Ga2Sc2BN5 (Imm2), on the lattice of Ga2Al2BN5; TPSS; calculated smallest direct gap 2.141 eV
Ga₂AlBAs₄ (P3m1); HSE06; calculated smallest direct gap 0.623 eV; hole mass (harmonic mean over directions) 0.195 m_e
2H-SnS₂; vdW-DF-C09; calculated smallest direct gap 1.227 eV [measured: smallest direct gap = 2.88 eV (optical measurement)]
NbFe2In (Fm-3m), +1% biaxial strain in the (110) plane; r2SCAN; calculated smallest direct gap 0.233 eV